Computed values

Task: estimate the DFT-r2SCAN result for Nowotny–Juza LiZnP (-1% biaxial strain in the (111) plane).
Answer: length of lattice vector a 5.671 Å, crystallographic density Dx 3.761 g/cm3, average distance from each atom to its closest neighbor 2.450 Å, smallest first-neighbour distance of lithium 2.451 Å, distance from lithium to the furthest atom in its first coordination sphere 2.470 Å and lattice strain perpendicular to the (111) planes 0.358 %
Experiment gives unstrained LiZnP (F-43m) a = 5.779 Å (experimental value quoted from Pearson's Handbook).

Task: estimate the DFT-r2SCAN result for CsCl-type CoSi in Pm-3m, No. 221.
Answer: length of lattice vector a 2.764 Å, crystallographic density Dx 6.845 g/cm3, average distance from each atom to its closest neighbor 2.393 Å and avg. distance from Si to its 8 NNs 2.393 Å
In the lab, CoSi (P213) shows a density of 6.582 g/cm³ (X-ray).

Task: estimate the DFT-r2SCAN result for NbCr2C2 in R-3m, No. 166.
Answer: length of lattice vector a 2.971 Å, unit cell dimension c 20.59 Å, crystallographic density Dx 6.992 g/cm3, average distance from each atom to its closest neighbor 2.008 Å, smallest first-neighbour distance of chromium 1.952 Å and distance from chromium to the furthest atom in its first coordination sphere 1.952 Å

Q: What does DFT-r2SCAN give for CuIn in P6/mmm, No. 191?
A: The length of lattice vector a is 5.311 Å, the unit cell dimension c is 4.507 Å, the crystallographic density Dx is 8.071 g/cm3 and the average distance from each atom to its closest neighbor is 2.679 Å.

Q: What does DFT-r2SCAN give for corundum-type In2O3 in R-3c, No. 167?
A: The length of lattice vector a is 5.508 Å, the unit cell dimension c is 14.56 Å, the crystallographic density Dx is 7.231 g/cm3, the average distance from each atom to its closest neighbor is 2.130 Å, the smallest first-neighbour distance of indium is 2.130 Å and the distance from indium to the furthest atom in its first coordination sphere is 2.258 Å.
As measured, it has a = 5.49, c = 14.52 Å (corundum type) and a density of 7.311 g/cm³ (hexagonal).

Q: What does DFT-r2SCAN give for PbSnS2 in C2/m, No. 12?
A: The length of lattice vector a is 13.81 Å, the unit-cell edge length b is 4.168 Å, the unit cell dimension c is 7.232 Å, the crystallographic density Dx is 6.321 g/cm3, the average distance from each atom to its closest neighbor is 2.912 Å and the angle β between the conventional lattice vectors a and c is 100.1 °.
Experiment gives PbSnS2 (teallite, Pnma) a density of 6.5 g/cm³ (298 K, X-ray cell volume).

Q: What does DFT-r2SCAN give for LiBiF6 in P312?
A: The length of lattice vector a is 4.988 Å, the unit cell dimension c is 4.780 Å, the crystallographic density Dx is 5.319 g/cm3 and the average distance from each atom to its closest neighbor is 2.010 Å.

Q: What does DFT-r2SCAN give for Ni8Sn in I4/mmm, No. 139 (-1.5% biaxial strain in the (001) plane)?
A: The length of lattice vector a is 7.459 Å, the unit cell dimension c is 3.654 Å, the crystallographic density Dx is 9.610 g/cm3, the average distance from each atom to its closest neighbor is 2.420 Å, the smallest first-neighbour distance of nickel is 2.370 Å and the distance from nickel to the furthest atom in its first coordination sphere is 2.584 Å.

Task: estimate the DFT-PBEsol result for Li3H3I2ClBr3 in Cm, No. 8.
Answer: length of lattice vector a 7.229 Å, unit-cell edge length b 12.62 Å, unit cell dimension c 7.339 Å, crystallographic density Dx 3.125 g/cm3, average distance from each atom to its closest neighbor 1.960 Å and angle β between the conventional lattice vectors a and c 118.7 °

Task: estimate the DFT-r2SCAN result for Mg2PtAg in P4/mmm, No. 123.
Answer: length of lattice vector a 4.593 Å, unit cell dimension c 3.137 Å, crystallographic density Dx 8.822 g/cm3 and average distance from each atom to its closest neighbor 2.781 Å

Q: What does DFT-r2SCAN give for CSi3 in P-6m2 (+0.75% biaxial strain in the (0001) plane)?
A: The length of lattice vector a is 3.447 Å, the unit cell dimension c is 11.67 Å, the crystallographic density Dx is 2.663 g/cm3, the average distance from each atom to its closest neighbor is 2.035 Å, the smallest first-neighbour distance of carbon is 1.919 Å and the distance from carbon to the furthest atom in its first coordination sphere is 2.067 Å.

Task: estimate the DFT-r2SCAN result for CsVSe2 in C2/c, No. 15.
Answer: length of lattice vector a 7.800 Å, unit-cell edge length b 12.90 Å, unit cell dimension c 6.041 Å, crystallographic density Dx 4.053 g/cm3, average distance from each atom to its closest neighbor 2.748 Å and angle β between the conventional lattice vectors a and c 112.8 °